At the r²SCAN level, the Sr-Rh-Ga compound Sr₂Rh₂Ga in No. 15 shows an elastic shear modulus of 27 GPa and a Young's modulus E of 73 GPa.
According to r²SCAN, the (21-30) surface of Nb5Ge3B in P63/mcm has an electron work function of 4.50 eV.
At the r2SCAN+rVV10 level, zinc tantalum oxide (Zn₃Ta₂O₈) in No. 15 shows a volume of 12.1 Å³/atom. Experiment gives it a volume of 12.26 Å³/atom (diffraction).
At the r²SCAN level, the (201) facet of lanthanum neptunium oxide (La₂NpO₆) in No. 12 shows a surface energy of 0.79 J m⁻².
At the r2SCAN+rVV10 level, hafnium tin telluride (HfSnTe₄) in No. 36 shows a volume of 31.8 Å³/atom.
At the r²SCAN level, the (301) facet of titanium nickel germanide (Ti₄Ni₄Ge₇) in No. 139 (spin-unpolarized) shows a surface energy of 1.51 J m⁻².
At the r²SCAN level, ZnBeSi2N4 in I-4 shows a volume of 9.3 Å³/atom.
At the RPA, on RPBE's structures level, the (001) facet of Ti-Mo-Ir compound Ti₄MoIr₃ in No. 139 (sites: 1) shows an adsorption energy ΔE_ads of H at the random-phase approximation (RPA) level of -0.60 eV.